Relaxed structures from a DFT study of interstitial Pt in BaTiO3 (R3m)

They can include metastable forms and reference structures, such as a clean host or a free molecule. Learned potentials proposed many of the starting structures, and made any amorphous part.

A periodic cell (Ba26O78PtTi26, charge +4, atomic moments summing to 1.8 μB), relaxed in r2SCAN with forces of up to 0.11 eV/Å left:
131
Lattice="-2.8399 11.4772 -4.6628 -8.5196 -1.6396 -9.3255 -5.6797 6.5584 9.3255" pbc="T T T"
O -9.901 4.115 -11.57
O -9.966 9.039 -11.532
Ti -11.411 9.834 -10.588
O -12.806 10.68 -9.257
O -8.501 3.287 -9.25
O -9.959 5.775 -9.218
O -11.476 8.175 -9.219
O -7.145 10.673 -9.222
O -9.948 10.804 -9.206
O -14.204 13.081 -9.247
Ba -9.002 8.48 -8.897
Ti -8.5 1.545 -8.212
Ti -11.411 6.488 -8.204
Ti -8.498 11.559 -8.218
Ba -8.529 4.917 -6.957
Ba -5.682 9.843 -6.959
O -8.519 0.002 -6.936
O -9.96 2.475 -6.913
O -7.052 2.478 -6.904
O -11.362 4.887 -6.912
O -5.679 4.921 -6.917
O -12.799 7.354 -6.884
O -7.115 7.383 -6.899
Ba -11.41 9.856 -6.94
O -12.743 12.313 -6.921
O -9.931 12.341 -6.929
O -9.929 7.374 -6.797
O -8.52 9.829 -6.796
Ti -11.323 13.119 -5.978
Ti -11.337 3.249 -5.915
Ti -5.662 3.199 -5.877
Ti -8.493 8.167 -5.807
Ba -8.525 1.647 -4.677
Ba -11.338 6.519 -4.657
O -11.32 11.346 -4.653
Ba -14.153 11.441 -4.654
Ba -8.436 11.443 -4.691
O -5.646 1.668 -4.588
O -9.907 4.111 -4.582
O -7.108 4.11 -4.573
O -4.213 4.125 -4.587
Ba -5.656 6.545 -4.599
O -12.732 8.977 -4.555
O -4.257 9.008 -4.564
O -5.665 11.426 -4.58
O -15.597 13.926 -4.58
O -8.485 6.523 -4.545
O -9.928 8.965 -4.526
O -7.055 9 -4.545
O -12.792 13.944 -4.54
Ti -14.218 14.774 -3.655
Ti -8.488 4.895 -3.582
Ti -2.83 4.916 -3.6
Ti -11.316 9.735 -3.586
Ti -5.642 9.812 -3.583
Ba -10.886 12.842 -2.68
Ba -11.331 3.263 -2.367
O -4.23 0.847 -2.258
O -8.52 3.254 -2.253
Ba -5.648 3.302 -2.329
Ba -14.179 8.151 -2.338
Ba -8.476 8.161 -2.303
Ba -2.83 8.189 -2.292
O -4.224 10.682 -2.262
Ba -5.665 13.106 -2.345
O -2.806 3.247 -2.248
O -12.759 5.714 -2.243
O -9.96 5.74 -2.222
O -7.055 5.73 -2.22
O -4.255 5.744 -2.234
O -11.359 8.155 -2.231
O -5.638 8.155 -2.223
O -9.82 10.583 -2.224
O -7.054 10.63 -2.219
O -12.794 10.695 -2.215
O -8.4 13.046 -2.232
O -14.156 13.143 -2.196
O -12.793 15.519 -2.193
Ti -2.81 1.645 -1.271
Ti -5.651 6.543 -1.248
Ti -11.311 6.553 -1.244
Ti -14.23 11.265 -1.164
Ti -8.391 11.402 -1.225
Pt -12.764 13.923 -1.076
O -6.98 2.497 0.007
Ba -8.468 4.899 0.009
Ba -2.823 4.9 0.003
Ba -11.308 9.81 0.004
Ba -5.655 9.81 0.026
Ba -8.483 14.723 -0.002
O -4.221 2.482 0.076
O -1.364 2.475 0.079
O -11.349 4.89 0.097
O -5.635 4.897 0.106
O -12.795 7.389 0.099
O -9.912 7.38 0.094
O -7.117 7.377 0.111
O -4.236 7.357 0.108
O -8.494 9.811 0.107
O -10.008 12.334 0.121
O -7.07 12.281 0.108
O -12.784 12.353 0.071
O -11.419 14.735 0.075
Ti -5.572 3.295 1.053
Ti -8.491 8.185 1.077
Ti -5.658 13.105 1.076
Ti -11.203 13.021 1.359
Ba -5.646 6.552 2.344
O -4.234 4.101 2.414
Ba -11.352 6.544 2.353
O -8.527 6.534 2.425
O -9.961 9.038 2.427
O -7.064 9.011 2.437
Ba -8.448 11.439 2.359
O -5.651 11.437 2.439
O -9.937 13.927 2.413
O -7.119 13.941 2.431
O -8.518 16.332 2.431
O -7.16 4.099 2.45
Ti -5.665 9.817 3.419
Ti -8.364 5.056 3.505
Ti -8.447 14.762 3.454
O -7.105 5.716 4.743
Ba -8.484 8.226 4.68
Ba -8.529 18.026 4.651
O -4.292 5.729 4.761
O -5.673 8.13 4.771
O -7.094 10.663 4.761
O -8.495 13.093 4.753
Ti -5.595 6.576 5.798
O -7.111 7.37 7.08

A periodic cell (Ba26O78PtTi26, charge +2), relaxed in r2SCAN:
131
Lattice="-2.8399 11.4772 -4.6628 -8.5196 -1.6396 -9.3255 -5.6797 6.5584 9.3255" pbc="T T T"
O -9.884 4.125 -11.554
O -10.002 9.056 -11.512
Ti -11.417 9.857 -10.59
O -8.512 3.278 -9.252
O -9.999 5.779 -9.189
O -11.494 8.168 -9.197
O -12.826 10.683 -9.241
O -7.177 10.692 -9.193
O -9.978 10.8 -9.199
Ba -8.989 8.468 -8.934
Ti -8.507 1.594 -8.231
Ti -11.42 6.499 -8.203
Ti -8.519 11.565 -8.22
Ba -8.537 4.938 -6.973
Ba -5.71 9.832 -6.969
O -8.54 0.007 -6.922
O -9.97 2.483 -6.907
O -7.07 2.489 -6.905
O -11.386 4.884 -6.891
O -5.672 4.926 -6.907
O -7.148 7.396 -6.864
Ba -11.417 9.851 -6.94
O -12.758 12.314 -6.92
O -9.952 12.346 -6.913
O -9.957 7.382 -6.795
O -8.549 9.834 -6.79
Ti -11.351 13.125 -5.969
Ti -5.68 3.246 -5.9
Ti -11.35 3.259 -5.906
Ti -8.509 8.17 -5.814
Ba -8.534 1.655 -4.677
Ba -8.461 11.444 -4.681
Ba -2.84 11.461 -4.661
O -5.67 1.677 -4.576
O -9.924 4.111 -4.569
O -7.121 4.119 -4.572
O -4.22 4.129 -4.573
Ba -11.364 6.516 -4.645
Ba -5.67 6.553 -4.625
O -4.267 9.012 -4.558
O -11.34 11.341 -4.648
O -5.678 11.435 -4.569
Ba -14.171 11.456 -4.644
O -15.584 13.933 -4.556
O -12.779 13.934 -4.563
O -8.509 6.525 -4.53
O -12.751 8.974 -4.55
O -9.948 8.965 -4.51
O -7.07 9.012 -4.529
Ti -8.507 4.901 -3.574
Ti -2.837 4.917 -3.584
Ti -11.345 9.732 -3.578
Ti -5.652 9.821 -3.572
Ti -14.18 14.741 -3.606
Ba -10.925 12.859 -2.677
Ba -11.362 3.266 -2.341
O -8.531 3.256 -2.256
Ba -5.662 3.305 -2.328
Ba -14.194 8.159 -2.327
Ba -8.494 8.161 -2.293
Ba -2.815 8.202 -2.288
O -4.25 10.684 -2.253
Ba -5.673 13.115 -2.338
O -4.246 0.857 -2.237
O -2.817 3.252 -2.238
O -12.762 5.721 -2.221
O -9.967 5.734 -2.213
O -7.063 5.732 -2.217
O -4.258 5.748 -2.23
O -11.367 8.15 -2.222
O -5.652 8.158 -2.219
O -9.827 10.59 -2.214
O -7.063 10.63 -2.21
O -12.78 10.666 -2.229
O -8.412 13.043 -2.229
O -14.185 13.114 -2.207
O -12.783 15.561 -2.205
Ti -2.824 1.644 -1.255
Ti -11.34 6.535 -1.235
Ti -5.655 6.55 -1.245
Ti -14.175 11.346 -1.199
Ti -8.413 11.407 -1.22
Pt -12.734 13.905 -1.024
O -6.984 2.505 0.011
Ba -8.49 4.896 0.017
Ba -2.812 4.918 0.001
Ba -11.322 9.817 0.002
Ba -5.669 9.811 0.033
Ba -8.504 14.722 -0.003
O -4.226 2.486 0.087
O -1.377 2.476 0.084
O -11.349 4.878 0.118
O -5.639 4.901 0.104
O -12.801 7.39 0.109
O -9.917 7.377 0.112
O -7.129 7.374 0.119
O -4.263 7.356 0.113
O -8.501 9.803 0.118
O -12.771 12.252 0.147
O -9.976 12.313 0.119
O -7.079 12.282 0.116
O -5.696 14.725 0.088
O -11.326 14.77 0.151
Ti -5.585 3.306 1.058
Ti -8.51 8.179 1.092
Ti -5.675 13.11 1.084
Ti -11.253 13.044 1.227
O -7.13 4.096 2.435
O -4.24 4.103 2.419
Ba -11.36 6.533 2.364
O -8.532 6.506 2.443
Ba -5.674 6.549 2.352
O -9.971 9.035 2.433
O -5.673 11.438 2.448
Ba -8.484 11.451 2.36
O -9.937 13.917 2.429
O -7.129 13.942 2.439
O -8.533 16.34 2.437
O -7.089 9.008 2.45
O -4.311 8.994 2.459
Ti -5.69 9.816 3.432
Ti -8.496 14.746 3.441
Ti -8.416 4.957 3.468
O -7.109 5.725 4.748
Ba -8.513 8.203 4.678
O -4.308 5.728 4.771
O -5.694 8.136 4.782
O -7.109 10.665 4.772
O -8.502 13.094 4.767
Ti -5.663 6.547 5.775
O -7.125 7.369 7.091

A periodic cell (Ba26O78PtTi26, charge +3, atomic moments summing to 0.9 μB), relaxed in r2SCAN with forces of up to 0.17 eV/Å left:
131
Lattice="-2.8399 11.4772 -4.6628 -8.5196 -1.6396 -9.3255 -5.6797 6.5584 9.3255" pbc="T T T"
O -9.956 9.041 -11.55
O -9.942 4.029 -11.497
Ti -11.337 9.795 -10.548
Ba -8.485 8.218 -9.303
O -8.508 3.292 -9.187
O -9.993 5.772 -9.206
O -11.328 8.238 -9.239
O -12.783 10.679 -9.229
O -9.888 10.689 -9.238
O -7.092 10.667 -9.215
O -14.169 13.087 -9.188
Ti -11.331 6.653 -8.217
Ti -8.502 11.479 -8.249
Ti -8.345 1.592 -8.016
Ba -8.53 4.926 -6.955
Ba -5.653 9.801 -6.985
Ba -11.326 9.867 -6.983
O -8.508 0.017 -6.915
O -9.963 2.468 -6.867
O -7.088 2.45 -6.9
O -5.678 4.862 -6.882
O -12.769 7.428 -6.914
O -9.906 7.416 -6.903
O -7.108 7.373 -6.892
O -8.483 9.811 -6.899
O -12.728 12.294 -6.869
O -9.927 12.308 -6.885
O -11.361 4.915 -6.782
Ti -5.61 3.287 -5.861
Ti -8.486 8.21 -5.916
Ti -11.321 13.112 -5.898
Ti -11.324 3.251 -5.804
Ba -11.274 6.529 -4.679
Ba -5.675 6.555 -4.654
Ba -8.484 11.474 -4.651
Ba -8.492 1.635 -4.601
O -5.65 1.62 -4.559
O -7.092 4.097 -4.554
O -4.232 4.093 -4.573
O -8.501 6.519 -4.562
O -9.893 9.048 -4.572
O -7.039 9.044 -4.574
O -4.267 9.035 -4.552
O -12.651 9.063 -4.645
Ba -14.148 11.46 -4.64
O -5.654 11.498 -4.584
O -15.586 13.938 -4.551
Ba -16.986 16.379 -4.649
O -9.89 4.092 -4.528
O -11.305 11.462 -4.548
O -12.793 13.935 -4.536
O -9.917 13.921 -4.54
Ti -8.475 4.904 -3.566
Ti -2.84 4.899 -3.623
Ti -5.649 9.78 -3.556
Ti -11.247 9.867 -3.596
Ti -14.167 14.741 -3.564
Ba -13.729 7.932 -2.672
Ba -11.313 3.247 -2.288
Ba -5.654 3.283 -2.277
Ba -8.498 8.197 -2.332
O -5.679 8.213 -2.26
Ba -2.823 8.184 -2.298
Ba -11.328 13.116 -2.304
Ba -5.674 13.13 -2.299
O -4.211 0.835 -2.237
O -8.477 3.243 -2.21
O -2.837 3.276 -2.224
O -12.655 5.672 -2.212
O -9.889 5.716 -2.204
O -7.064 5.771 -2.248
O -4.291 5.78 -2.187
O -11.236 8.129 -2.22
O -12.816 10.662 -2.216
O -9.908 10.667 -2.236
O -7.115 10.687 -2.239
O -4.209 10.688 -2.237
O -14.202 13.072 -2.215
O -8.525 13.092 -2.228
O -12.743 15.569 -2.209
Ti -5.718 6.572 -1.254
Ti -2.844 1.482 -1.205
Ti -11.23 6.49 -1.21
Ti -8.491 11.459 -1.238
Pt -1.388 4.078 -1.054
Ti -14.03 11.566 -1.133
Ba -8.49 4.897 0.038
Ba -11.321 9.806 0.003
Ba -5.674 9.855 -0.008
Ba -8.497 14.723 0.021
O -4.289 2.503 0.137
O -1.41 2.508 0.085
O -11.327 4.888 0.12
O -5.791 4.904 0.125
O -12.821 7.401 0.128
O -9.903 7.369 0.121
O -7.124 7.412 0.084
O -4.27 7.528 0.129
O -8.516 9.812 0.09
O -12.776 12.281 0.091
O -9.97 12.292 0.116
O -7.063 12.315 0.094
O -11.351 14.694 0.127
Ba -3.304 5.201 0.426
Ti -5.718 3.217 1.134
Ti -8.489 8.195 1.086
Ti -11.286 13.132 1.145
Ti -5.644 13.102 1.093
Ba -8.489 11.466 2.316
Ba -11.292 6.527 2.367
O -8.487 6.523 2.449
Ba -5.718 6.578 2.391
O -9.955 9.029 2.442
O -7.058 9.039 2.412
O -5.672 11.457 2.414
O -9.914 13.915 2.438
O -8.511 16.349 2.445
O -7.123 4.082 2.461
O -4.252 4.102 2.538
O -7.116 13.935 2.456
Ti -8.502 4.904 3.433
Ti -5.641 9.849 3.358
Ti -8.47 14.745 3.438
O -5.636 8.068 4.682
Ba -8.467 8.174 4.682
O -7.05 5.702 4.781
O -4.247 5.69 4.816
O -7.094 10.669 4.78
O -8.501 13.078 4.788
Ti -5.635 6.459 5.754
O -7.095 7.4 7.112

A periodic cell (Ba26O78PtTi26, charge +5, atomic moments summing to 2.6 μB), relaxed in r2SCAN:
131
Lattice="-2.8399 11.4772 -4.6628 -8.5196 -1.6396 -9.3255 -5.6797 6.5584 9.3255" pbc="T T T"
O -9.926 4.069 -11.568
O -9.953 9.051 -11.538
Ti -11.388 9.625 -10.489
Ba -8.473 8.169 -9.316
O -9.943 10.715 -9.254
O -8.514 3.247 -9.223
O -9.956 5.747 -9.221
O -11.343 8.207 -9.246
O -12.805 10.695 -9.21
O -7.163 10.687 -9.203
Ti -8.537 1.654 -8.313
Ti -11.339 6.457 -8.209
Ti -8.362 11.378 -7.965
Ba -8.514 4.895 -6.965
Ba -11.367 9.834 -6.956
Ba -5.614 9.79 -6.965
O -8.476 0.027 -6.85
O -7.111 2.401 -6.857
O -9.971 2.477 -6.861
O -11.363 4.92 -6.93
O -5.683 4.891 -6.903
O -12.804 7.395 -6.904
O -9.892 7.394 -6.899
O -7.118 7.392 -6.897
O -8.516 9.836 -6.916
O -9.955 12.297 -6.898
O -12.77 12.291 -6.79
Ti -11.416 3.269 -5.92
Ti -8.505 8.112 -5.877
Ti -5.517 3.415 -5.817
Ti -11.338 13.077 -5.805
Pt -7.083 0.809 -5.735
Ba -11.363 6.56 -4.668
O -5.733 1.617 -4.592
O -7.143 4.11 -4.56
O -4.266 4.074 -4.582
O -8.485 6.582 -4.586
Ba -5.651 6.576 -4.643
O -12.749 9.026 -4.578
O -9.949 9.024 -4.571
O -7.049 9.041 -4.58
O -4.254 9.022 -4.56
Ba -14.174 11.436 -4.647
Ba -8.504 11.457 -4.599
O -5.655 11.451 -4.573
Ba -16.986 16.363 -4.639
O -9.949 4.239 -4.538
O -11.324 11.437 -4.542
O -15.574 13.892 -4.549
O -12.768 13.881 -4.522
O -9.892 13.915 -4.541
Ba -9.001 1.914 -4.232
Ti -8.501 4.991 -3.555
Ti -11.331 9.805 -3.581
Ti -5.68 9.825 -3.584
Ti -14.164 14.647 -3.584
Ti -2.754 4.935 -3.51
Ba -14.167 8.181 -2.355
Ba -11.405 3.299 -2.267
Ba -5.692 3.272 -2.299
O -12.745 5.751 -2.253
O -9.931 5.778 -2.262
O -7.066 5.762 -2.251
O -11.358 8.168 -2.25
Ba -8.496 8.211 -2.326
Ba -2.817 8.152 -2.324
Ba -11.321 13.073 -2.304
Ba -5.664 13.107 -2.282
O -4.257 0.805 -2.247
O -2.84 3.213 -2.228
O -4.27 5.725 -2.242
O -5.645 8.163 -2.248
O -9.892 10.646 -2.215
O -12.804 10.655 -2.217
O -7.09 10.658 -2.237
O -4.221 10.672 -2.24
O -14.199 13.069 -2.226
O -8.474 13.07 -2.226
O -12.654 15.498 -2.216
O -8.521 3.268 -2.133
Ti -11.327 6.555 -1.313
Ti -5.661 6.553 -1.257
Ti -2.773 1.641 -1.194
Ti -14.148 11.472 -1.237
Ti -8.502 11.452 -1.236
O -11.321 4.782 0.016
Ba -8.443 4.875 -0.028
Ba -2.845 4.907 0.003
O -9.816 7.415 0.011
Ba -11.314 9.808 0.013
Ba -5.661 9.815 0.012
Ba -8.499 14.723 0.032
O -4.253 2.444 0.099
O -1.402 2.444 0.086
O -5.66 4.863 0.081
O -12.794 7.383 0.127
O -7.058 7.394 0.075
O -4.205 7.391 0.084
O -8.47 9.814 0.1
O -12.752 12.293 0.097
O -9.954 12.289 0.108
O -7.078 12.273 0.111
O -11.329 14.721 0.108
O -5.803 14.736 0.117
Ti -5.654 3.243 1.093
Ti -8.418 8.211 1.059
Ti -5.737 13.034 1.132
Ti -11.337 13.096 1.085
Ba -10.888 6.279 1.987
Ba -5.669 6.545 2.323
Ba -8.487 11.465 2.348
O -7.05 4.065 2.442
O -4.227 4.12 2.406
O -8.398 6.483 2.428
O -9.991 9.017 2.444
O -7.073 9.019 2.417
O -5.688 11.447 2.42
O -9.903 13.925 2.443
O -7.123 13.912 2.448
O -8.496 16.355 2.444
Ti -8.401 4.836 3.443
Ti -5.658 9.8 3.42
Ti -8.515 14.729 3.431
O -4.289 5.757 4.738
Ba -8.489 8.158 4.662
O -5.689 8.162 4.746
O -7.067 5.72 4.778
O -7.136 10.646 4.769
O -8.516 13.05 4.775
Ti -5.661 6.541 5.746
O -7.121 7.378 7.102

A periodic cell (Ba26O78PtTi26, charge +6), relaxed in r2SCAN:
131
Lattice="-2.8399 11.4772 -4.6628 -8.5196 -1.6396 -9.3255 -5.6797 6.5584 9.3255" pbc="T T T"
O -9.931 4.072 -11.558
O -9.951 9.048 -11.535
Ti -11.396 9.637 -10.476
Ba -8.479 8.169 -9.304
O -8.518 3.246 -9.216
O -9.961 5.746 -9.216
O -11.346 8.203 -9.244
O -12.802 10.69 -9.208
O -9.949 10.709 -9.233
O -7.166 10.684 -9.192
Ti -8.552 1.657 -8.292
Ti -11.35 6.465 -8.203
Ti -8.375 11.381 -7.964
Ba -8.52 4.899 -6.957
Ba -5.621 9.795 -6.953
O -9.971 2.476 -6.859
O -11.365 4.915 -6.925
O -5.693 4.887 -6.887
O -12.808 7.391 -6.9
O -9.895 7.395 -6.89
O -7.123 7.392 -6.887
Ba -11.373 9.826 -6.946
O -8.522 9.837 -6.904
O -9.962 12.296 -6.883
O -8.481 0.025 -6.848
O -7.122 2.398 -6.842
O -12.775 12.289 -6.782
Ti -11.431 3.282 -5.902
Ti -8.511 8.117 -5.868
Ti -5.54 3.407 -5.803
Ti -11.353 13.084 -5.781
Pt -7.085 0.801 -5.722
Ba -11.371 6.562 -4.665
O -5.739 1.613 -4.566
O -7.151 4.109 -4.55
O -4.276 4.072 -4.575
O -8.492 6.583 -4.574
Ba -5.656 6.58 -4.632
O -12.755 9.026 -4.566
O -9.958 9.027 -4.559
O -7.052 9.039 -4.571
O -4.254 9.02 -4.556
Ba -14.189 11.432 -4.636
O -5.658 11.447 -4.564
Ba -8.503 11.454 -4.586
Ba -17 16.366 -4.633
O -9.953 4.238 -4.53
O -11.333 11.439 -4.535
O -15.578 13.893 -4.544
O -12.772 13.879 -4.515
O -9.899 13.912 -4.533
Ba -9.003 1.914 -4.227
Ti -11.346 9.804 -3.562
Ti -5.684 9.83 -3.577
Ti -14.179 14.649 -3.574
Ti -2.767 4.933 -3.51
Ti -8.512 5 -3.535
Ba -11.411 3.296 -2.26
Ba -5.691 3.273 -2.286
O -9.936 5.777 -2.253
Ba -14.183 8.183 -2.344
Ba -8.496 8.216 -2.314
Ba -2.829 8.15 -2.322
Ba -11.324 13.072 -2.288
Ba -5.675 13.103 -2.279
O -4.263 0.802 -2.237
O -2.845 3.21 -2.221
O -4.279 5.723 -2.236
O -12.746 5.753 -2.243
O -7.075 5.759 -2.244
O -11.365 8.17 -2.242
O -5.651 8.157 -2.236
O -9.898 10.645 -2.206
O -12.806 10.655 -2.211
O -7.093 10.656 -2.225
O -4.221 10.672 -2.23
O -14.204 13.068 -2.22
O -8.484 13.068 -2.212
O -12.657 15.5 -2.206
O -8.528 3.269 -2.121
Ti -11.334 6.558 -1.297
Ti -2.78 1.64 -1.191
Ti -5.664 6.558 -1.248
Ti -14.165 11.467 -1.228
Ti -8.506 11.455 -1.231
O -11.326 4.78 0.023
Ba -8.447 4.878 -0.01
Ba -2.858 4.904 0.005
O -9.824 7.414 0.018
Ba -11.322 9.815 0.025
Ba -5.667 9.812 0.017
Ba -8.506 14.723 0.04
O -4.261 2.442 0.108
O -1.404 2.445 0.096
O -5.669 4.859 0.097
O -12.796 7.383 0.134
O -7.066 7.392 0.084
O -4.208 7.389 0.092
O -8.479 9.812 0.115
O -12.756 12.292 0.106
O -9.957 12.288 0.121
O -7.077 12.27 0.121
O -11.334 14.72 0.121
O -5.802 14.726 0.124
Ti -5.656 3.246 1.102
Ti -8.425 8.213 1.065
Ti -5.751 13.046 1.149
Ti -11.345 13.092 1.093
Ba -10.892 6.278 1.995
Ba -5.675 6.544 2.328
O -4.227 4.116 2.417
O -8.404 6.479 2.445
O -7.081 9.017 2.424
O -5.69 11.439 2.426
Ba -8.498 11.464 2.361
O -9.906 13.926 2.45
O -8.495 16.352 2.447
O -7.052 4.062 2.452
O -10.005 9.01 2.454
O -7.123 13.908 2.454
Ti -5.666 9.797 3.431
Ti -8.526 14.733 3.438
Ti -8.404 4.833 3.45
O -4.286 5.754 4.743
Ba -8.495 8.162 4.673
O -7.067 5.72 4.786
O -5.688 8.16 4.752
O -7.142 10.643 4.773
O -8.521 13.045 4.781
Ti -5.671 6.545 5.754
O -7.119 7.377 7.106

A periodic cell (Ba12O36PtTi12, charge +2), relaxed in r2SCAN with forces of up to 0.12 eV/Å left:
61
Lattice="-5.6797 6.5584 -4.6628 2.8399 8.198 4.6628 5.6797 6.5584 -4.6628" pbc="T T T"
O -2.733 9.815 -6.916
Ba 0.032 9.858 -6.937
O 2.825 9.862 -6.856
O 1.395 17.198 -6.899
O 1.318 12.35 -6.85
Ti -0.099 13.107 -5.907
Ba 0.028 16.375 -4.663
Ba 0.022 6.517 -4.606
O 2.849 6.578 -4.598
O -0.176 11.466 -4.559
O 1.431 18.905 -4.585
O -2.827 6.535 -4.543
O -1.457 8.988 -4.522
O 4.24 8.987 -4.55
O 1.318 9.071 -4.517
O 4.177 13.977 -4.526
O 1.368 14.085 -4.517
O 2.827 16.436 -4.54
Ba 2.333 11.75 -4.3
Ti -0.08 9.776 -3.526
Ti 2.842 14.832 -3.541
Ti 5.755 9.779 -3.441
O 4.23 5.791 -2.279
Ba -2.861 8.155 -2.258
Ba 2.805 8.241 -2.333
O 5.631 8.22 -2.256
O 4.181 10.689 -2.258
O -2.864 13.082 -2.261
Ba -0.06 13.128 -2.277
Ba 5.635 13.091 -2.317
O -1.454 5.757 -2.201
O 1.361 5.761 -2.237
O -0.044 8.176 -2.21
O -1.495 10.654 -2.206
O 1.368 10.684 -2.154
O -1.316 15.512 -2.228
O 1.449 15.602 -2.177
O 4.283 15.616 -2.217
O 2.797 13.119 -2.149
Ti 0.075 6.587 -1.195
Ti -2.827 11.464 -1.216
Ti 2.831 11.46 -1.221
Ti 0.097 16.339 -1.19
Ti 5.699 16.265 -1.194
Pt -1.389 4.096 -1.03
Ba 2.81 4.871 -0.002
O 2.84 9.73 0.035
Ba 0.005 9.84 0.046
O 4.366 12.333 0.042
Ba -2.806 14.763 -0.007
O 1.356 2.483 0.106
O 0.024 4.95 0.14
O 1.402 7.363 0.078
O 4.195 7.363 0.066
O -1.397 12.315 0.095
O 1.405 12.302 0.158
Ti 2.834 8.104 1.083
Ti 0.008 13.098 1.08
Ti 5.771 13.097 1.088
Ba 3.263 11.218 2.032
O 1.394 9.03 2.411

A periodic cell (Ba12O36PtTi12, charge +6), relaxed in HSE06 with forces of up to 0.11 eV/Å left:
61
Lattice="-5.6797 6.5584 -4.6628 2.8399 8.198 4.6628 5.6797 6.5584 -4.6628" pbc="T T T"
O 2.768 9.841 -6.958
Ba -0.051 9.89 -7.014
O 1.359 12.315 -6.96
O -1.433 12.345 -6.797
O -0.038 14.713 -6.776
Ti -0.008 13.101 -5.914
Ti -2.728 8.425 -5.814
Ba 2.879 11.444 -4.676
O -3.033 6.514 -4.626
O 2.653 6.551 -4.616
O -1.469 9.025 -4.584
O 1.338 9 -4.631
O 0.01 11.353 -4.609
O 1.527 13.969 -4.605
O 4.242 13.997 -4.609
Ba -0.017 16.329 -4.62
O 2.807 16.419 -4.602
O 4.238 9.192 -4.529
Ba 5.101 6.892 -4.253
Ti 0.078 9.774 -3.621
Ti 5.665 9.962 -3.621
Ti 2.934 14.679 -3.632
Ti -2.707 4.826 -3.293
Ba 0.436 12.859 -2.657
Ba -0.019 3.262 -2.293
O 2.776 3.3 -2.251
O -1.462 5.729 -2.276
O 1.328 5.762 -2.25
Ba -2.891 8.169 -2.331
O -0.037 8.16 -2.281
Ba 2.778 8.222 -2.328
O 1.494 10.597 -2.28
O 2.928 13.077 -2.283
Ba 5.668 13.122 -2.334
O 4.223 15.627 -2.3
O 4.263 10.682 -2.204
O 7.071 10.683 -2.247
O -1.53 10.753 -2.202
O -2.814 13.204 -2.174
O 1.232 15.618 -2.17
O -1.491 15.51 -2.115
Ti 0.05 6.599 -1.289
Ti 2.943 11.423 -1.277
Ti 5.541 16.315 -1.299
Ti -2.962 11.239 -1.176
Pt -1.487 13.954 -1.079
Ba -0.02 9.877 -0.068
Ba 2.855 4.972 0.014
O 1.398 7.421 0.042
O -1.508 12.427 -0.007
Ba 2.791 14.718 -0.04
O 1.345 2.48 0.085
O -0.003 4.945 0.087
O 2.811 9.845 0.087
O 4.213 12.277 0.098
O 1.25 12.377 0.094
O 6.99 12.369 0.092
O 4.171 7.419 0.231
Ti 2.707 8.265 0.976
Ti 5.548 13.056 1.041
O 1.325 9.053 2.434

A periodic cell (Ba12O36PtTi12, charge +6, net moment 2 μB), relaxed in HSE06 with forces of up to 0.17 eV/Å left:
61
Lattice="-5.6797 6.5584 -4.6628 2.8399 8.198 4.6628 5.6797 6.5584 -4.6628" pbc="T T T"
O 2.763 9.875 -6.975
O 1.311 12.31 -6.891
O -0.016 14.649 -6.76
Ti -2.705 8.412 -5.815
Ti -0.241 13.15 -5.756
Ba 2.888 11.457 -4.684
O -3.035 6.514 -4.6
O 2.656 6.58 -4.637
O -1.466 9.035 -4.59
O 1.324 9.025 -4.641
O 0.013 11.394 -4.645
O 1.538 13.995 -4.564
O 4.249 13.992 -4.622
Ba 0.007 16.345 -4.622
O 2.827 16.431 -4.606
O 4.227 9.179 -4.54
O -1.482 13.946 -4.457
Ba 5.095 6.881 -4.222
Ti 0.075 9.779 -3.618
Ti 5.674 9.961 -3.642
Ti 2.936 14.681 -3.631
Ti -2.623 4.776 -3.384
Ba 0.451 12.859 -2.626
Ba 2.743 8.249 -2.353
Ba 2.781 18.075 -2.366
Ba 0.002 3.244 -2.273
O -1.46 5.734 -2.312
O 1.309 5.775 -2.257
Ba -2.902 8.172 -2.323
O -0.041 8.175 -2.299
O 1.491 10.598 -2.293
O 2.951 13.074 -2.277
Ba 5.677 13.12 -2.329
O 4.242 15.642 -2.306
O 2.765 3.298 -2.249
O -1.534 10.744 -2.228
O 4.267 10.666 -2.207
O 7.07 10.688 -2.242
O 1.254 15.642 -2.175
O 4.17 5.799 -2.12
O -2.812 13.208 -2.145
O -1.495 15.49 -2.126
Ti 0.033 6.594 -1.305
Ti 2.966 11.429 -1.279
Ti 5.563 16.303 -1.299
Ti -2.927 11.228 -1.193
Pt -1.488 13.958 -1.063
Ba -0.024 9.861 -0.085
Ba 2.805 14.735 -0.056
Ba 2.8 4.935 0.038
O 1.411 7.422 0.038
O -1.481 12.425 0.007
O 1.334 2.488 0.1
O -0.014 4.951 0.076
O 2.831 9.821 0.083
O 1.337 12.32 0.074
O 4.214 12.271 0.094
O 6.977 12.391 0.12
Ti 2.688 8.278 0.972
Ti 5.552 13.044 1.051
O 1.341 9.053 2.408
